First-principles data

When WFeMo8 (space group P-1) is calculated with PBEsol (remark: not the ground state), the lowest optical-branch frequency at the BZ center (negative for an imaginary mode) is 133.0 cm-1.
We ran r2SCAN on YSc2InN4 (space group P4/mmm) (+2% biaxial strain in the (001) plane) and found that its relative change in the (001) interplanar spacing is -1.234 %.
When V3ZrC4 (space group Pm-3m) (at the lattice parameters of ZrTa3C4) is calculated with HISS+SOC, the density of states within about 0.2 eV of the Fermi energy is 0.376 states/eV per atom.
We ran PBEsol on half-Heusler SnAuMg (space group F-43m) and found that its electrical resistivity at 300 K is 7.3 μΩ·cm.
We ran PBEsol on Au8TiZrSc2 (space group I4/mmm) and found that its lowest optical-branch frequency at the BZ center (negative for an imaginary mode) is 45.04 cm-1.
We ran r2SCAN+D3(BJ)-ATM on PdWNbZr (space group Immm) (+1% strain applied along the [010] axis) and found that its density of states within about 0.2 eV of the Fermi energy is 0.771 states/eV per atom, its total energy per atom referenced to zero strain is 0.798 meV/atom and its σ_uniaxial (tensile > 0) is 1.528 GPa.
We ran RPA@r2SCAN on PbGa2PdCa (space group I4mm) (remark: doubtful: it includes the strain energy of another functional's geometry) and found that its formation energy from the elements is -0.47 eV/atom.
When CdMgSe2 (space group I-42d) is calculated with PET-OMAD-S (machine-learned potential), the volume per atom is 27.1 Å3/atom.
We ran r2SCAN+SOC on MgPt2Sc3 (space group P4/mmm) and found that its density of states within about 0.2 eV of the Fermi energy is 0.578 states/eV per atom.
We ran PBEsol on Ni5Au (space group Cmmm) and found that its lattice parameter a is 3.590 Å, its b lattice parameter is 10.72 Å, its lattice parameter c is 3.591 Å, its crystallographic density D_x is 11.79 g/cc, its avg. NN distance r_NN is 2.463 Å and its mean bond length at the Au site for 12-fold coordination is 2.571 Å.
We ran PET-OMat-S (machine-learned potential) on CuNb2Hf2 (space group I4/mmm) and found that its polycrystalline shear modulus in the Voigt-Reuss-Hill approximation is 37.21 GPa, its polycrystalline Young's modulus (Hill) is 101.8 GPa, its single-crystal elastic constant C11 is 185.9 GPa, its single-crystal elastic constant C12 is 103.5 GPa, its single-crystal elastic constant C13 is 103.7 GPa and its single-crystal elastic constant C33 is 166.7 GPa.
When Ag2TiSc (space group Pmma) is calculated with PBEsol+SOC, the net spin moment is 0.23 Bohr magnetons per atom.
When HgCd4S4Te (space group I-4m2) is calculated with r2SCAN+D3(BJ)-ATM (remark: doubtful), the directional harmonic mean hole mass ⟨1/m_h*⟩⁻¹ is 0.593 m₀.
We ran LDA on Mg7Se6Te (space group R3m) and found that its electron band mass is 0.17 m₀.
When SrMoF6 (space group P312) is calculated with PET-OMat-S (machine-learned potential), the polycrystalline shear modulus in the Voigt-Reuss-Hill approximation is 10.42 GPa, the polycrystalline Young's modulus (Hill) is 27.66 GPa, the single-crystal elastic constant C11 is 29.23 GPa, the single-crystal elastic constant C12 is 19.54 GPa, the single-crystal elastic constant C13 is 26.55 GPa and the single-crystal elastic constant C33 is 57.11 GPa.
When SrSnO3 (strontium tin oxide) (space group Cmcm) is calculated with MACE-MPA-0 (machine-learned potential), the formation energy from the elements is -2.32 eV/atom.
We ran optB88-vdW on Co5Si (space group Cmmm) and found that its net spin moment is 0.87 Bohr magnetons per atom.
We ran HSE06 on Nb2ScLuO8 (space group Cm) (at the lattice parameters of LuAlNb2O8) and found that its avg. NN distance r_NN is 1.908 Å and its ⟨d_NN⟩ (Sc site, 6-fold coordination) is 2.081 Å.
We ran HSE06 on GaIrCu2 (space group P4/mmm) and found that its lowest optical-branch frequency at the BZ center (negative for an imaginary mode) is 139.9 cm-1.
When HfTiS4 (space group C2/c) is calculated with LDA (remark: doubtful: it includes the strain energy of another functional's geometry), the formation energy from the elements is -1.75 eV/atom.
We ran HISS on Hg3ZnS2Te2 (space group R3m) and found that its volume per atom is 28.3 Å3/atom.
We ran LDA on Al2IrRu2Mo (space group I4mm) (remark: doubtful: it includes the strain energy of another functional's geometry) and found that its formation energy from the elements is -0.56 eV/atom.
When Y4P3Se (space group I4/mmm) is calculated with SevenNet-0 (machine-learned potential), the volume per atom is 23.3 Å3/atom.
When MgAuZn2Se4 (space group I-42m) (+2.4% biaxial strain in the (001) plane, other dimensions held) is calculated with r2SCAN, the lowest optical-branch frequency at the BZ center (negative for an imaginary mode) is 36.10 cm-1.
When RhScAl2S6 (space group R-3) is calculated with vdW-DF2, the volume per atom is 20.0 Å3/atom.
When Al3Ba2Ge (space group P-6m2) is calculated with r2SCAN, the crystallographic density D_x is 3.936 g/cc, the avg. NN distance r_NN is 2.940 Å, the lattice parameter a is 4.471 Å, the lattice parameter c is 10.44 Å and the ⟨d_NN⟩ (Ba site, 12-fold coordination) is 3.670 Å.
When Cu2CaSiSe4 (space group I-42m) (at the lattice parameters of CaCu2SiS4) is calculated with HSE06, the computed E_g^dir is 2.488 eV.
When V2BiLaO8 (space group I-4m2) is calculated with PBEsol+U, the volume per atom is 14.8 Å3/atom.
We ran SOGGA on WZr3Ti2C3 (space group P3m1) and found that its density of states within about 0.2 eV of the Fermi energy is 0.799 states/eV per atom.
In the lab, IrW (Pmma) shows a = 4.452, b = 2.76, c = 4.811 Å (diffraction, on the paper's own axes). We ran r2SCAN on B19 IrW (space group Pmma) ((001) in-plane biaxial strain of +0.8%) and found that its lattice parameter a is 4.493 Å, its b lattice parameter is 2.788 Å, its lattice parameter c is 4.802 Å, its crystallographic density D_x is 20.76 g/cc, its avg. NN distance r_NN is 2.738 Å and its smallest first-neighbour distance of tungsten is 2.738 Å.
When K3BrI2 (space group P-3m1) is calculated with SevenNet-l3i5 (machine-learned potential), the volume per atom is 43.6 Å3/atom.
We ran r2SCAN on YScCSe (space group P63mc) and found that its volume per atom is 18.3 Å3/atom.